First-principles data

Crystal	Space group	System	Functional	Mean atomic volume [A^3/atom]	observed
Ta2LaO6	C2/c	-	r2SCAN meta-GGA	14	-
WFeRa2O6	I4/mmm	-	r2SCAN meta-GGA	14	-
half-Heusler SnGaLi	F-43m	-	r2SCAN meta-GGA	22	-
HfO2	P42/nmc	no spin	r2SCAN meta-GGA	11	HfO2 (P21/c): volume = 11.53 Å³/atom (diffraction)
LaBa2Sb4	R-3m	-	r2SCAN meta-GGA	39	-
TaSbO3	P1	no spin	r2SCAN+D4	15	-
Zn2Co3Y	P6/mmm	-	DFT (PBE)	15	-
elpasolite ScKRb2F6	Fm-3m	-	r2SCAN meta-GGA	18	volume = 18.34 Å³/atom (300 K, diffraction)
manganese bromide	C2/m	-	r2SCAN+U	27	-
Rb3Mn2F9	C2	-	r2SCAN+U+rVV10	15	-
hafnium diantimonide	P4/nmm	-	r2SCAN meta-GGA	24	HfSb2 (Pnnm): volume = 24.00 Å³/atom (diffraction)
TaNiMg2O6	R3	-	r2SCAN+U	10	-
Pd5CoMg2B2	P4/mbm	-	r2SCAN meta-GGA	13	-
Fe3Mn3Si2	I2_13	-	DFT (PBE)	11	-
YTlSe2	R-3m	-	HSE06 hybrid DFT	29	-
CuFeF6	P-31c	-	r2SCAN+U	11	-
Hg5Na6O8	C2/m	-	r2SCAN meta-GGA	16	-
CaPbC2O6	R-3	-	r2SCAN+rVV10	13	-
hydrogen silsesquioxane	R-3	-	r2SCAN+D4	12	volume = 13.20 Å³/atom (diffraction)
TaPaO5	C2/c	-	r2SCAN meta-GGA	14	-
TiScLiO4	Imma	-	r2SCAN+U	11	-
quadruple perovskite Al4Mn3YO12	-	-	r2SCAN+U	9	-
ordered Ga2Se0.5S2.5	P1	-	r2SCAN+rVV10	22	-
BaTi6S8	R-3	no spin	DFT (PBE)	21	-
NaTl	Fd-3m	-	r2SCAN meta-GGA	26	volume = 26.19 Å³/atom (diffraction)
AlMgTh	P-62m	-	r2SCAN meta-GGA	25	-
CdBiTlF6	P-6	-	HSE06 hybrid DFT	15	-
InBeCuS3	P6_1	-	r2SCAN meta-GGA	19	-
RbSrBi	P4/nmm	-	DFT (PBE)	49	-
BiCsF4	P6_3/mmc	-	HSE06 hybrid DFT	20	-
TiTl4Se4	P2_1/c	-	r2SCAN+rVV10	30	-
Ba2YCo3O8	P4/mmm	-	r2SCAN meta-GGA	13	-